First-principles data

When LuAuGe (P63mc) is calculated with PBEsol, the atomic volume is 19 Å^3/atom. Experiment gives LuAuGe (P63mc) a volume of 19.68 Å³/atom (diffraction).
When antifluorite potassium sulfide is calculated with LDA, the atomic volume is 31 Å^3/atom. Measurements on it find a volume of 33.65 Å³/atom (diffraction).
When tetragonal lead titanate (P4mm) is calculated with PBEsol, the atomic volume is 13 Å^3/atom. In the lab, it shows a volume of 12.62 Å³/atom (298 K, diffraction).
When bcc tin (Im-3m) is calculated with LDA, the atomic volume is 26 Å^3/atom. In experiments on Sn (I41/amd), the volume is 27.05 Å³/atom (diffraction).
When Ru₃Rh (P-6m2) is calculated with r²SCAN, the atomic volume is 14 Å^3/atom.
We ran revTPSS on GeSi₃ (P3m1) and found that its atomic volume is 21 Å^3/atom.
When CsCl-type LiAg (Pm-3m) is calculated with PBE, the atomic volume is 16 Å^3/atom. As measured, it has a volume of 15.90 Å³/atom (diffraction).
When AlGa₂N₂P (I-4m2) is calculated with PBEsol, the atomic volume is 13 Å^3/atom.
We ran SevenNet-0 (machine-learned potential) on CoCuAl₃ (P3m1) and found that its atomic volume is 14 Å^3/atom.
We ran PET-MAD-S 1.6 (machine-learned potential) on chalcopyrite NaPN₂ and found that its atomic volume is 11 Å^3/atom. Experiment gives it a volume of 10.78 Å³/atom (diffraction).
When half-Heusler ScPdSb (F-43m) is calculated with PBEsol, the atomic volume is 21 Å^3/atom.
We ran SevenNet-l3i5 (machine-learned potential) on NiCu₃ (Pmmm) and found that its atomic volume is 11 Å^3/atom.
When Ca4SO3 (Pm-3m) is calculated with PBE, the atomic volume is 17 Å^3/atom.
We ran PBEsol on hexagonal lanthanum oxide (P-3m1) and found that its atomic volume is 16 Å^3/atom. In the lab, La2O3 (Ia-3) shows a volume of 18.62 Å³/atom (diffraction).
We ran PBEsol on Hf₃MoAl₂N₂ (P3m1) and found that its atomic volume is 15 Å^3/atom.
We ran MACE-MPA-0 (machine-learned potential) on AuAg₂Sn (P-6m2) and found that its atomic volume is 20 Å^3/atom.
We ran PBEsol on ZrTe (P-6m2) (-2.4% uniaxial strain along [0001]) and found that its atomic volume is 23 Å^3/atom. Measurements on unstrained ZrTe (P-6m2) find a volume of 23.68 Å³/atom (diffraction).
We ran WC on LiC (Immm) and found that its atomic volume is 12 Å^3/atom. In experiments on it, the volume is 11.99 Å³/atom (diffraction).
When YSc2AlN4 (Cmmm) is calculated with PBEsol, the atomic volume is 11 Å^3/atom.
We ran PET-OMAD-S (machine-learned potential) on zinc-blende gallium arsenide (F-43m) and found that its atomic volume is 23 Å^3/atom. Measurements on it find a volume of 22.59 Å³/atom (diffraction).
When InTe (Fm-3m) is calculated with PW91, the atomic volume is 31 Å^3/atom. In experiments on it, the volume is 29.22 Å³/atom (diffraction).
We ran MACE-MPA-0 (machine-learned potential) on LiAg7 (Fm-3m) and found that its atomic volume is 18 Å^3/atom.
We ran PBEsol on SrGaSiH (P3m1) ((0001)-plane biaxial strain: -2%) and found that its atomic volume is 18 Å^3/atom. When unstrained SrGaSiH (P3m1) is measured, the volume is 19.00 Å³/atom (diffraction).
When zinc-blende aluminum arsenide (ε_[111] = +1.5%, uniaxial) is calculated with LAK, the atomic volume is 24 Å^3/atom. In the lab, unstrained AlAs (F-43m) shows a volume of 22.67 Å³/atom (diffraction).
When wurtzite ZnS (P63mc) is calculated with LDA, the atomic volume is 19 Å^3/atom. In the lab, it shows a volume of 19.81 Å³/atom (diffraction).
When hexagonal hafnium diboride is calculated with PBE, the atomic volume is 10 Å^3/atom. In the lab, it shows a volume of 9.90 Å³/atom (diffraction).
When ZnCdTe₂ (P-4m2) is calculated with Stillinger-Weber (force field), the atomic volume is 31 Å^3/atom.
We ran SevenNet-0 (machine-learned potential) on AlBN2 (R3m) (+1.6% biaxial strain in the (0001) plane) and found that its atomic volume is 8 Å^3/atom.
We ran PET-OMat-S (machine-learned potential) on B2AsSb (P-4m2) (+1% biaxial strain in the (100) plane) and found that its atomic volume is 16 Å^3/atom.
We ran LDA on rock-salt tantalum carbide and found that its atomic volume is 11 Å^3/atom. Experiment gives TaC (Fm-3m) a volume of 11.04 Å³/atom (diffraction).
We ran PBEsol on K3OI (Pm-3m) (at 4 GPa) and found that its atomic volume is 26 Å^3/atom. In experiments on K3OI (Pm-3m) at ambient pressure, the volume is 29.49 Å³/atom (diffraction).
When NiAs-type IrSn (P63/mmc) (-0.8% biaxial strain in the (0001) plane) is calculated with r²SCAN, the atomic volume is 19 Å^3/atom. Measurements on unstrained IrSn (P63/mmc) find a volume of 19.05 Å³/atom (diffraction).